* RhV (Cmmm), +1.6% [001] uniaxial strain: DFT-LDA volume 13.0 Å³ per atom [measured: unstrained RhV (P4/mmm): volume 13.58 Å³/atom (diffraction)]
* Fe3Co4Ge (P4/mmm), at 2 GPa: DFT-LDA density of states within about 0.2 eV of the Fermi level 0.947 states/eV per atom, spin polarisation near the Fermi level -59.96 %, largest spin moment on one atom 2.754 μB
* AgCu4Zr (F-43m): r²SCAN-L (remark: doubtful: it includes the strain energy of another functional's geometry) energy of formation -0.14 eV per atom
* Mg2Se3Sr (Immm): PET-MAD-S 1.6 (machine-learned potential) volume 24.1 Å³ per atom
* PtSn8Zn3 (Pm-3m): r²SCAN volume 24.3 Å³ per atom
* Ag2Cu2S4Ti (I-42m): GGA-PBEsol static permittivity 9.6
* NaAlH2 (Cmcm): GGA-PBEsol computed band gap 0.72 eV
* Al3As6GaIn2 (P-4m2): PET-OMAD-S+D3(BJ) (machine-learned potential) volume 23.8 Å³ per atom
* AlAs2Bi3Ga4 (Imm2): HISS density of states within about 0.2 eV of the Fermi level 0.007 states/eV per atom
* S2Si (P3221), at 3 gigapascals: GGA-PBEsol static permittivity 9.8
* AsC2SbSc4 (P-6m2): optB88-vdW density of states within about 0.2 eV of the Fermi level 0.316 states/eV per atom
* F6InRh (R-3): r²SCAN energy of formation -2.29 eV per atom